| formula | symmetry | case | expt. | functional | remark | calculated minimum vertical band gap [eV] |
|---|---|---|---|---|---|---|
| ZrOS | P213 | (001) surface, 5.7 Å film | - | RPBE | - | 2.445 |
| platinum disulfide | P3̄m1, trigonal | isolated sheet, 2-layer | - | PBE+D3(BJ) | - | 1.207 |
| Cd₃SSeTe | Cm, monoclinic | - | - | DFT (PBEsol) | - | 0.425 |
| TlSe-type thallium indium ditelluride | I4/mcm, tetragonal | - | - | DFT (PBE) | doubtful: the gap is so narrow that the bands may be crossed or inverted | 0.321 |
| BiSbSe₂Te | R3m, rhombohedral | - | BiSbSe2Te (tetradymite solid solution, R-3m): band gap = 0.3 eV (77 K, scanning tunneling spectroscopy) | PBE0@PBE | - | 1.156 |
| hexagonal lanthanum oxide | - | - | La2O3 (C-form, Ia-3): optical gap = 5.6 eV (film, onset of strong absorption, UV absorption edge) | HSE06@PBE | - | 5.817 |
| Cu₂InAlO₄ | C2/m, monoclinic | - | - | DFT (PBE) | - | 1.042 |
| SnGeSi₄ | Imm2, orthorhombic | - | - | DFT (r2SCAN) | - | 0.508 |